First-principles data

compound; space group; case; functional; remark; highest Γ-point phonon frequency [1/cm]; expt.
tetragonal InSc2CuN; P4/mmm; -; N12; without LO-TO splitting; 427; -
tetragonal Y4CNO2; I4/mmm; -; MACE-MPA-0 (machine-learned potential); without LO-TO splitting; 455; -
Pt2Si; I4/mmm; +5.4% shear strain between [110] and [001]; HISS; without LO-TO splitting; 368; -
rhombohedral MoV2TaO6; R3; at a pressure of 5 GPa; DFT (r2SCAN); "doubtful; without LO-TO splitting"; 706; -
monoclinic Sn3GeS4; Pm; lattice fixed to that of Sn3GeSe4; rVV10; without LO-TO splitting; 285; -
monoclinic SnPb2MgSe4; C2/m; at a pressure of 2 GPa; DFT-PBEsol; without LO-TO splitting; 211; -
delafossite CuGaO2; R-3m; -; DFT (LDA); without LO-TO splitting; 733; highest zone-centre phonon = 729 cm⁻¹ (rhombohedral delafossite, Raman spectroscopy)
tetragonal In5PAs4; I-4m2; -; DFT-PBEsol; without LO-TO splitting; 300; -
trigonal Bi2Cs3Br9; P-3m1; under biaxial strain of -3% in the (0001) plane; DFT-PBEsol; without LO-TO splitting; 193; unstrained Bi2Cs3Br9 (vacancy-ordered layered perovskite, P-3m1): highest zone-centre phonon = 190 cm⁻¹ (300 K, Raman spectroscopy)
orthorhombic In5As2Sb3; Imm2; -; PET-OMAD-S (machine-learned potential); without LO-TO splitting; 210; -
tetragonal LiN3; I4/mcm; -; DFT-PBEsol; without LO-TO splitting; 2125; LiN3 (C2/m): highest zone-centre phonon = 2092 cm⁻¹ (infrared-active asymmetric azide stretch)
MoPt2Ni2; C2/m; -; DFT-PBEsol; without LO-TO splitting; 224; -
Zr8AgAuIn2; C2/m; +1% biaxial strain in the (001) plane; PET-MAD-S 1.6 (machine-learned potential); "doubtful: it relaxed to a cell whose proportions differ from the given one's by over 8%; without LO-TO splitting"; 200; -
CaSnSeO6; P312; -; DFT-PBEsol; without LO-TO splitting; 661; -
Sr2SSe; R-3m; -; DFT-PBEsol; without LO-TO splitting; 208; -
monoclinic Ni2FeS4; C2/m; lattice fixed to that of FeNi2Se4; DFT-PBEsol; "doubtful: it relaxed to a cell whose proportions differ from the given one's by over 8%; without LO-TO splitting"; 301; -
BaLuO6Br; P312; at 9 GPa; r2SCAN+D3(BJ)-ATM; without LO-TO splitting; 688; -
tetragonal GaYN2; I-42d; -; MACE-MPA-0 (machine-learned potential); without LO-TO splitting; 564; -
orthorhombic AuRb2Cl; Cmcm; uniaxially strained by +2.4% along [010]; hybrid DFT (HSE06); without LO-TO splitting; 131; -
trigonal ScAcSeO6; P312; -; SevenNet-0+D3(BJ) (machine-learned potential); without LO-TO splitting; 634; -
monoclinic Al2Se5; C2/m; -3% strain along [010], no Poisson relaxation; HSE06+D3(BJ); without LO-TO splitting; 476; -
Mg2SnTe3; Immm; -; DFT (LDA); without LO-TO splitting; 212; -
rhombohedral InS; R-3m; [11-20]–[0001] shear strain: +1.5%; SevenNet-0+D3(BJ) (machine-learned potential); without LO-TO splitting; 307; unstrained InS (Pnnm): highest zone-centre phonon = 317.6 cm⁻¹ (single crystal, 300 K, Raman scattering)
hexagonal CuSrSi; P6_3/mmc; -; DFT (r2SCAN); without LO-TO splitting; 304; -